crystal, symmetry, case, functional, remark, result, expt.
V2HfSe4, "Imma, no. 74", -, DFT-PBEsol, -, formation energy -0.75 eV per atom, -
AlPdAu6, I4/mmm, -, WC, -, density of states within about 0.2 eV of the Fermi level 0.294 states/eV per atom, -
GaPtZrLi, "F-43m, no. 216", -, hybrid DFT (HSE06), -, calculated band gap 1.81 eV, -
In2BiSbS6, Pmn21, +1.5% biaxial strain in the (100) plane, hybrid DFT (HSE06), -, "calculated smallest direct gap 2.463 eV; energy relative to the unstrained cell 1.468 meV/atom; mean in-plane stress, positive in tension 0.602 GPa", -
NaAlSnTe2Se2, C2, -, AM05, -, formation energy -0.55 eV per atom, -
HfSSe, "P3m1, no. 156", (0001) plane strained biaxially by -4.5%, PET-MAD-S 1.6+D3(BJ) (machine-learned potential), -, volume 22.2 Å³ per atom, -
Ag2Te3Mo3O16, C2, -, DFT-PBEsol, -, calculated smallest direct gap 1.665 eV, band gap = 2.85 eV
Lu2SiS, R-3m, -, r2SCAN+SOC, -, formation energy -1.49 eV per atom, -
Ru7Mo, "Fmm2, no. 42", -, DFT (LDA), -, calculated band gap 0.00 eV, -
GaLuRb2Br5Cl, "P1, no. 1", -, PET-OMAD-S (machine-learned potential), doubtful: the cell and its end members may not have kept one structure, energy of mixing from Rb2LuGaBr6 and Rb2LuGaCl6 in the R-3 structure -4.232 meV/atom, -
MoZr4, "I4/m, no. 87", -, hybrid DFT (HSE06), -, calculated band gap 0.00 eV, -
ordered Cd0.2Mg0.8S0.4Se0.6, "Imm2, no. 44", -, DFT (r2SCAN), -, electron effective mass 0.23 electron masses, -
NiInSb, "F-43m, no. 216", -, vdW-DF3-opt2, -, bulk modulus 87 GPa, -
AgCuIn2, "Pm, no. 6", -, hybrid DFT (HSE06), -, lowest optical phonon at the zone centre (negative if imaginary) 44.39 cm⁻¹, -
InCuNiHf, "F-43m, no. 216", -, RPA@r2SCAN, -, formation energy -0.34 eV per atom, -
BaAuZn2, R-3m, -, HISS+SOC, -, volume 25.5 Å³ per atom, -
PbSi2Ge2, "Cm, no. 8", -, HSE12s, doubtful, calculated smallest direct gap 0.395 eV, -
LaNbO4, I41/amd, -, DFT-PBEsol, -, lowest optical phonon at the zone centre (negative if imaginary) 77.02 cm⁻¹, -
Sr2SiO4, P21/m, at 4 GPa, evGW0@r2SCAN, -, calculated band gap 7.49 eV, -
Ga2In2N3As, "P3m1, no. 156", -, HSE03, -, calculated band gap 0.00 eV, -
ordered In0.5Ga0.5Se, "P3m1, no. 156", -, HSE06+D3, -, calculated smallest direct gap 1.354 eV, -
Cd2Br3Cl3, C2, at 1 GPa, DFT (r2SCAN), -, volume 29.2 Å³ per atom, -
Pd7V, "I4/mmm, no. 139", +2% uniaxial deformation along [110], MEAM (force field), -, "energy relative to the unstrained cell 2.601 meV/atom; uniaxial stress, positive in tension 2.691 GPa", -
Ag3CuNi, "Cm, no. 8", -, DFT-PBEsol, -, formation energy 0.16 eV per atom, -
Ga2SeS, R3m, -, HSE06+D3(BJ), -, calculated band gap 2.07 eV, -
ScZrCu6, P4/mmm, -, optB86b-vdW, doubtful: it includes the strain energy of another functional's geometry, formation energy 0.03 eV per atom, -
AlCsH4, "F-43m, no. 216", -, DFT (LDA), -, shear modulus (Hill average) 7.29 GPa; Young's modulus (Hill average) 18.20 GPa; elastic constant C11 31.76 GPa; elastic constant C12 2.23 GPa; elastic constant C44 4.35 GPa, -
Pb4SbBiO, "I4mm, no. 107", -, hybrid DFT (HSE06), -, formation energy -0.20 eV per atom, -
Al2W2NbTi3, "I4mm, no. 107", -, LDA (VWN), doubtful: it includes the strain energy of another functional's geometry, energy of mixing from Ti2WAl and Nb2WAl in the P4/mmm structure -17.41 meV/atom, -
ordered CsAcSe0.5S1.5, "Pm, no. 6", +1.6% axial strain along [100] at fixed cross-section, DFT-PBEsol, -, lowest optical phonon at the zone centre (negative if imaginary) 40.11 cm⁻¹; mean electronic relative permittivity 4.721; long-wavelength refractive index (mean over directions) 2.173, -
TaMoSi2As2, P4mm, -, PET-OMAD-S (machine-learned potential), -, formation energy -0.48 eV per atom, -
TiV2SiC4, "P3m1, no. 156", -, vdW-DF3-opt1, -, density of states within about 0.2 eV of the Fermi level 0.526 states/eV per atom, -